orthorhombic CN2OS2 [P212121] by HSE06+D3(BJ) (remark: without LO-TO splitting) -> highest zone-center phonon 2283 cm-1
Fe2Pd2Al [R-3m] by HSE06 hybrid DFT -> volume 14.1 Å³/atom
rhombohedral bismuth, -1.5% [1-100] uniaxial strain by GGA-PBEsol (remark: without LO-TO splitting) -> highest zone-center phonon 99 cm-1 [observed: unstrained Bi (rhombohedral (A7), R-3m): highest zone-centre phonon 98 cm⁻¹ (Raman)]
hafnium indium carbide MAX phase by GGA-PBEsol -> density of states within about 0.2 eV of the Fermi level 0.247 states/eV per atom
trigonal Ga8TeSe7 [P3m1], -1.5% [11-20] uniaxial strain by PBEsol+D3 -> calculated smallest direct gap 0.536 eV
hexagonal titanium arsenide [P63/mmc] by r²SCAN-L -> volume 17.4 Å³/atom
orthorhombic SnHgS [Pmn21] by r2SCAN meta-GGA -> formation energy -0.29 eV/atom
CaAgGaSe2S [P1] by r2SCAN meta-GGA -> electron effective mass 0.20 m_e
rhombohedral Li2RbSbBr6 [R-3] by HSE06 hybrid DFT -> lowest optical phonon at the zone centre (negative if imaginary) 37.64 cm⁻¹
orthorhombic Hf4SrBa3O12 [Amm2], under biaxial strain of +3.6% in the (001) plane by vdW-DF3-opt1 -> calculated band gap 3.44 eV
TaTiNb4Si4 [P4/m] by LDA (VWN) -> density of states within about 0.2 eV of the Fermi level 0.563 states/eV per atom
tetragonal Zn2AgBO4 [I-42m] by GGA-PBEsol -> bulk modulus 162 GPa
tetragonal MoTa3 [P4/mmm] by HSEsol -> volume 16.9 Å³/atom
rhombohedral CaMgO2 [R-3m], under biaxial strain of -2.4% in the (0001) plane by DFT-LDA -> energy relative to the unstrained cell 13.29 meV/atom, mean in-plane stress, positive in tension -8.069 GPa
SrCa3O4 [P-43m] by r2SCAN meta-GGA -> volume 18.7 Å³/atom
cubic SnRhV [F-43m] by PBEsol+DMFT -> largest lasting moment of a d shell in the paramagnet 0.116 μB, largest instantaneous moment of a d shell 1.993 μB